Q: What does DFT (r2SCAN) give for Ta3V5Mo4Os4 [P-43m, No. 215]?
A: The volume is 14.8 Å³ per atom.

Task: estimate the PET-OMAD-S+D3(BJ) (machine-learned potential) result for Rb4K4Ag4As3P [Cm, No. 8].
Answer: volume 27.7 Å³ per atom

Q: What does DFT (r2SCAN) give for Fe2CuAl3 [P4/mmm, No. 123] (remark: doubtful)?
A: The volume is 12.6 Å³ per atom.

Task: estimate the DFT (PBEsol) result for Zr3FeCu [C2/m].
Answer: volume 17.8 Å³ per atom

Q: What does hybrid DFT (HSE06) give for Nb3Te [Pm-3n]?
A: The volume is 17.9 Å³ per atom.

Task: estimate the DFT (PBEsol) result for Mg3STe2 [Imm2] (remark: doubtful: it relaxed to a cell whose proportions differ from the given one's by over 8%).
Answer: volume 29.3 Å³ per atom

Q: What does hybrid DFT (HSE06) give for Pd3Se4 [C2/m, No. 12]?
A: The volume is 19.5 Å³ per atom.

Q: What does MACE-MPA-0 (machine-learned potential) give for CsZnI3 [C2/m, No. 12]?
A: The volume is 49.1 Å³ per atom.

Task: estimate the DFT (r2SCAN) result for CaAgF4 [I4_1/a, No. 88].
Answer: volume 13.7 Å³ per atom

Q: What does r2SCAN+rVV10 give for CaIrAu [Imma]?
A: The volume is 19.0 Å³ per atom.

Q: What does DFT (r2SCAN) give for Y3AlInN5 [Imm2, No. 44]?
A: The volume is 13.2 Å³ per atom.

Q: What does SevenNet-l3i5 (machine-learned potential) give for Ta2RuCo2Ni3 [Amm2]?
A: The volume is 12.8 Å³ per atom.

Task: estimate the DFT (PBEsol) result for LiNbO3-type LiReO3.
Answer: volume 10.0 Å³ per atom

Experimentally, ZrTe (Pnma) has a volume of 24.20 Å³/atom (293 K, diffraction).
Task: estimate the mBEEF result for MnP-type ZrTe.
Answer: volume 24.2 Å³ per atom

Experiment gives BaO2 (I4/mmm) a volume of 16.52 Å³/atom (diffraction).
Q: What does DFT (PBEsol) give for tetragonal BaO2 [I4/mmm]?
A: The volume is 16.0 Å³ per atom.

Experiment gives WNi4 (I4/m) a volume of 11.67 Å³/atom (diffraction).
Task: estimate the MACE-MPA-0 (machine-learned potential) result for WNi4 [I4/m].
Answer: volume 11.8 Å³ per atom

Task: estimate the DFT (PBEsol) result for FeOsAl4 [Pmc2_1, No. 26].
Answer: volume 13.3 Å³ per atom

Q: What does rVV10 give for Hf2MoTi2S5Se5 [Cm]?
A: The volume is 22.3 Å³ per atom.

Task: estimate the DFT (PBEsol) result for tetragonal DyOCl.
Answer: volume 16.4 Å³ per atom

Task: estimate the PET-OMat-S (machine-learned potential) result for Ti2NbSb [P4/mmm].
Answer: volume 18.3 Å³ per atom

Task: estimate the DFT (PBEsol) result for Sc6Zr2Ag [P-62m, No. 189].
Answer: volume 22.2 Å³ per atom

Q: What does PET-MAD-S 1.6 (machine-learned potential) give for Sr2LiAgTe2F2 [P-4m2]?
A: The volume is 22.5 Å³ per atom.

Q: What does PET-MAD-S 1.6+D3(BJ) (machine-learned potential) give for NaLi2AgI4 [I-42m, No. 121]?
A: The volume is 34.8 Å³ per atom.

Task: estimate the SOGGA result for LaYbSe2S [Cmc2_1, No. 36].
Answer: volume 24.6 Å³ per atom

Task: estimate the PET-OMat-S (machine-learned potential) result for Sc2RuIrZn2 [Pm, No. 6].
Answer: volume 16.2 Å³ per atom

Q: What does vdW-DF2 give for Ti3V2Al [Cmmm]?
A: The volume is 16.2 Å³ per atom.

Q: What does PET-OMAD-S (machine-learned potential) give for Ti4NbCN4 [I4/mmm, No. 139]?
A: The volume is 9.7 Å³ per atom.

Measurements on Y4Al2O9 (P21/c) find a volume of 13.60 Å³/atom (293 K, diffraction).
Q: What does DFT (PBEsol) give for Y4Al2O9 [P21/c]?
A: The volume is 13.4 Å³ per atom.

Task: estimate the SevenNet-l3i5 (machine-learned potential) result for Mg5Pd4Sn [P4/mmm, No. 123].
Answer: volume 17.7 Å³ per atom

Task: estimate the DFT (PBEsol) result for MgZnGa [P-6m2, No. 187].
Answer: volume 17.2 Å³ per atom

Task: estimate the PET-OMAD-S (machine-learned potential) result for PbGe5SSe5 [Pm, No. 6].
Answer: volume 22.8 Å³ per atom

Q: What does PBEsol+D3(BJ) give for LuAlH4F2 [I4/mmm]?
A: The volume is 13.8 Å³ per atom.